Computed values

* Dy5BS4 (I4/m, No. 87): DFT (r2SCAN) bulk elastic modulus 96 GPa
* Ti3Rh5 (Pbam, No. 55): DFT (r2SCAN) net transport spin polarization along the majority-spin direction 0.00 %, minimum plasma energy ħω_p over all directions 2.91 eV, max. eigenvalue of the ωp tensor 3.26 eV, resistivity × mean free path (ρλ) 19.0 10⁻¹⁶ Ω m², ρλ figure of merit along the optimum axis 16.5 10⁻¹⁶ Ω m², product of bulk resistivity and mean free path along the least favourable axis 22.5 10⁻¹⁶ Ω m²
* In2S3 (I41md): r2SCAN+rVV10 rigidity modulus 12 GPa, Young's modulus of elasticity 30 GPa
* LuNbSi(001) surface (P4/nmm, No. 129): RPBE ΔE_O (RPBE) -1.524 eV
* Ti2NbC3(203) surface (Pnma, No. 62): DFT (r2SCAN) workfunction 3.9 eV
* Pb2PtO4 (Pbam, No. 55): r2SCAN+rVV10 ΔHf -1.1 eV per atom
* Pd4AuCd3 (Pmmm), (001) surface, sites: 2: RPA, on RPBE's structures E_ads^RPA(CO) -0.93 eV
* Ni2ZrTe3 (P21/m): r2SCAN+rVV10 (remark: the magnetic order is undecided) largest atomic magnetic moment 0.34 μ_B, μ_0M_s 0.06 T, magnitude of the spin polarisation P at the Fermi energy 44 %, energetic preference for ferromagnetism over the lowest-lying alternative ordering 0.0 meV per magnetic atom
* Cu3Pb (Pmmn, No. 59): DFT (r2SCAN) ρ 10.61 g cm⁻³, energy relative to competing phases 181 meV per atom, E_coh per atom 3.44 eV per atom, N(EF) 0.27 per eV per atom
* RhSbSe (P213, No. 198): r2SCAN+rVV10 atomic volume 20 A^3/atom
* MnFe3Al4(112) surface (P4/mmm, No. 123): DFT (r2SCAN) surface energy per unit area 1.9 J/m^2
* LiHf24Si15 (Imm2, No. 44), dilute solid solution of lithium: DFT (r2SCAN) (remark: with the Li on Hf) enthalpy of solution of the dopant 0.75 eV, E_sol(dopant) at the solubility limit 0.82 eV, solute misfit volume ΔV -2.8 Å3, binding energy E_bind between a dopant atom and a vacancy 0.45 eV
* thortveitite (Sc2Si2O7) (C2/m), (110) surface: DFT (r2SCAN) ionisation energy 7.5 eV
* Ir7MoN16 (P1, No. 1): hybrid DFT (HSE06) calculated energy band gap 0.2 eV
* Cu2ZnSiTe2Se2 (C2, No. 5): r2SCAN+rVV10 rigidity modulus 29 GPa, Young's modulus of elasticity 76 GPa
* Rb4SnO4 (P-1, No. 2): hybrid DFT (HSE06) calculated smallest direct band-gap energy Eg,dir 3.83 eV, calculated fundamental gap including spin–orbit effects 3.76 eV, ρ 4.22 g cm⁻³, energy relative to competing phases -86 meV per atom
* ordered Mg0.5Hg0.5SnP2 (I-4, No. 82): evGW0 from r2SCAN evGW0 direct band gap 1.38 eV
* RbBaPS4 (Pnma): r2SCAN+rVV10 bulk elastic modulus 24 GPa
* (NO2)2(S3O10) (Cc): evGW0 calculated energy band gap 7.7 eV
* CuAu-ordered Ga0.5Al0.5As (P-4m2, No. 115): HSEsol calculated smallest direct band-gap energy Eg,dir 1.93 eV, calculated fundamental gap including spin–orbit effects 1.72 eV, ρ 4.57 g cm⁻³, energy relative to competing phases 4 meV per atom
* GdNiAl2 (Cmcm, No. 63): r2SCAN, for its lowest face γs 1.32 J/m^2, work function 2.72 eV
* GdAu2In (Fm-3m): DFT (r2SCAN) ρ 12.92 g cm⁻³, energy relative to competing phases -31 meV per atom, E_coh per atom 4.06 eV per atom, N(EF) 0.41 per eV per atom
* MnGa7Al24N32 (Cm, No. 8): DFT (r2SCAN) ρ 3.99 g cm⁻³, energy relative to competing phases 25 meV per atom, E_coh per atom 5.46 eV per atom
* Tl2Mn2O7 (Fd-3m): hybrid DFT (HSE06) calculated energy band gap 1.2 eV; vs experimental value: optical gap 1.6 eV (polycrystal, 295 K, interband onset of optical conductivity)
* Y6Pd2Zn (Immm, No. 71), neutral zinc vacancy defect (Vac_{Zn}): DFT-PBEsol total magnetic moment change ΔM upon vacancy formation 0.00 μ_B
* Mg2TiN2 (P-3m1, No. 164): r2SCAN+rVV10 atomic volume 12 A^3/atom
* PrIr3B2 (P6/mmm, No. 191): DFT-PBEsol bulk elastic modulus 248 GPa
* titanite (calcium titanium silicate) (C2/c, No. 15): DFT (r2SCAN) bulk elastic modulus 136 GPa; vs experimental value: bulk modulus 131.4 GPa (titanite A2/a, isothermal, high-pressure A2/a phase, fit to data above 3.6 GPa, K' fixed at 4, high-pressure X-ray diffraction)
* HfTi5N5 (C2/m, No. 12), dilute solid solution of gallium: DFT (r2SCAN) ΔH_sol(Ga) 3.24 eV, gallium solution energy E_sol at saturation 4.15 eV, lattice volume change per dissolved gallium atom 0.7 Å3
* Zr8In4N5 (P3m1, No. 156), no spin: DFT (r2SCAN) ρ 7.25 g cm⁻³, E_coh per atom 5.82 eV per atom, N(EF) 0.355 per eV per atom
* Hf6NiSb2 (P-62m, No. 189): DFT-PBEsol bulk elastic modulus 135 GPa
* Hf4CuGe4 (C2/m), (20-1) surface: DFT (r2SCAN) workfunction 4.3 eV